First-principles data

HSE06 run on SrB₂PtO₆ [R3̄, #148], (0001) plane strained biaxially by -3.6% finished: calculated E_g = 4.28 eV
PBEsol run on Zr₂Ni₄GaSb [P3̄m1, #164] finished: calculated E_g = 0.00 eV
WC run on Sc₂FeCo₃ [R3̄m, #166], (0001) plane strained biaxially by -1.6% finished: calculated E_g = 0.00 eV
HSE06 run on InGa4P3Sb2 [Imm2], +1.6% uniaxial strain along [001] finished: a-axis lattice constant = 4.071 Å, lattice constant b = 4.094 Å, lattice parameter c = 29.67 Å, mass density = 4.904 g/cc, average nearest-neighbour interatomic distance = 2.476 Å, minimum first-shell coordination distance d_min of In = 2.556 Å
r²SCAN run on MgWN₂ [P6₃/mmc, #194] finished: C13 = 90.63 GPa, C33 = 566.4 GPa, C44 = 184.6 GPa, ν (Hill average) = 0.194, aggregate compressional wave velocity V_P = 7.465 km s⁻¹, shear sound speed (polycrystalline) = 4.599 km s⁻¹
r²SCAN run on Sc₂SnN₃ [P3̄m1, #164] (remark: doubtful) finished: average of the 6 shortest interatomic distances from the Sn site = 2.223 Å
r2SCAN+D3(BJ) run on ZrCr₂Se₈ [P3̄m1, #164] finished: E_f = -0.26 eV per atom
PBEsol run on BaAg2SnSe3Te [P1] finished: E_f = -0.65 eV per atom
HSE06+D3 run on SiSSe [I-4m2] finished: average volume per atom = 23.8 A^3/atom
PBEsol run on Tl₂LiGaF₆ [Fm3̄m, #225] finished: mass density = 7.261 g/cc, average nearest-neighbour interatomic distance = 2.142 Å, a-axis lattice constant = 8.185 Å, average of the 12 shortest interatomic distances from the Tl site = 2.896 Å
r²SCAN run on Pd₂NiSi₄ [C2/m, #12] finished: E_f = -0.30 eV per atom
r²SCAN run on Mg₃ZnSe₂Te₂ [Pmm2, #25] (remark: doubtful) finished: directionally averaged hole effective mass (harmonic mean) = 0.446 m_0
LDA run on Co₂PtPd [Pmmm, #47] finished: electronic DOS in a window of about ±0.2 eV centered on the Fermi energy = 1.154 states/eV per atom, mean Fermi speed = 3.094 10⁵ m/s, near-E_F spin polarization = -65.28 %, Hill-averaged shear modulus G_H = 124.2 GPa, modulus of elasticity (Hill average) = 320.6 GPa, maximum atom-resolved spin moment = 1.779 μB
PET-OMat-S (machine-learned potential) run on CoTiO₃ [Pnma, #62] (remark: without LO-TO splitting) finished: ω_max(Γ) = 731 1/cm; vs expt.: CoTiO3 (R-3): highest zone-centre phonon = 695 cm⁻¹ (powder, Raman spectroscopy)
r²SCAN run on HfZrC₂ [P4/mmm, #123] finished: E_f = -1.12 eV per atom
PBEsol run on Mg₅FeNi₂O₈ [P4/mmm, #123] (remark: not the ground state; without LO-TO splitting) finished: ω_max(Γ) = 535 1/cm
PBEsol run on TaAsSe [P4/nmm, #129] finished: mass density = 10.27 g/cc, average nearest-neighbour interatomic distance = 2.706 Å, a-axis lattice constant = 3.810 Å, lattice parameter c = 7.457 Å, average of the 9 shortest interatomic distances from the Ta site = 2.762 Å
EAM (force field) run on Co5Al [P-62m], -1% biaxial strain in the (0001) plane finished: strain-induced change in total energy = 2.731 meV/atom, average in-plane stress (σ_xx + σ_yy)/2 (tensile > 0) = -4.193 GPa
PET-OMat-S (machine-learned potential) run on LaLuBi₂ [P4/mmm, #123] finished: E_f = -0.82 eV per atom
r²SCAN run on HfTi₃O₈ [Cm, #8], (100) biaxial strain, ε_∥ = +2%, ε_⊥ = 0 finished: average nearest-neighbour interatomic distance = 1.945 Å, minimum first-shell coordination distance d_min of Hf = 2.026 Å, longest Hf–neighbour distance in the first coordination sphere = 2.122 Å
r²SCAN run on Ni₂Ru₂Al₅Si₃ [Fmm2, #42] finished: calculated E_g = 0.00 eV
mTASK run on LaAgO₂ [P6₃/mmc, #194] finished: calculated E_g = 4.35 eV
r²SCAN run on HgZn3S4 [P3m1], +1% biaxial strain in the (0001) plane finished: average volume per atom = 21.3 A^3/atom
PBEsol run on Cu₂CdGeTe₄ [P1, #1] finished: average volume per atom = 28.3 A^3/atom